* Ba$_3$AlAs$_3$ [Cmce, No. 64]: r2SCAN cell volume per atom 33 Å^3/atom [lab value: volume 32.33 Å³/atom (200 K, diffraction)]
* Zr$_3$TaN$_4$ [Pm$\bar{3}$m, No. 221]: r2SCAN cell volume per atom 12 Å^3/atom
* Rb$_2$ZrBr$_6$ [Fm$\bar{3}$m, No. 225]: r²SCAN+rVV10 cell volume per atom 33 Å^3/atom
* YScBiO [P4/nmm, No. 129]: r²SCAN+rVV10 cell volume per atom 22 Å^3/atom
* Cu$_2$GaS$_3$ [Cc, No. 9]: r²SCAN+rVV10 cell volume per atom 18 Å^3/atom
* Ag$_2$GeSeS$_2$ [Cmc2$_1$, No. 36]: r²SCANh cell volume per atom 24 Å^3/atom
* LiMgVO$_4$ [Cmcm, No. 63]: r2SCAN cell volume per atom 11 Å^3/atom [lab value: volume 10.80 Å³/atom (293 K, diffraction)]
* Ti$_2$SnO$_6$ [P$\bar{3}$1m, No. 162]: r²SCAN+U+rVV10 cell volume per atom 11 Å^3/atom
* Ga2TeSe2 [Cc]: r2SCAN cell volume per atom 27 Å^3/atom [lab value: Ga2TeSe2 (I41md): volume 28.26 Å³/atom (diffraction)]
* Cu$_2$InGaSeS$_3$ [P1, No. 1]: r2SCAN cell volume per atom 21 Å^3/atom
* Nd$_5$Ni$_6$In$_{11}$ [Cmmm, No. 65]: r2SCAN cell volume per atom 21 Å^3/atom
* KPtAs [P213]: r2SCAN cell volume per atom 25 Å^3/atom
* CuInSnS$_4$ [Imma, No. 74]: r²SCAN+rVV10 cell volume per atom 21 Å^3/atom
* Ti2VIn [Cmcm]: r²SCAN+rVV10 cell volume per atom 17 Å^3/atom
* KDyO2 [R-3m]: r2SCAN cell volume per atom 16 Å^3/atom
* Cu$_7$Mn$_{11}$O$_{24}$ [P1, No. 1]: r2SCAN cell volume per atom 10 Å^3/atom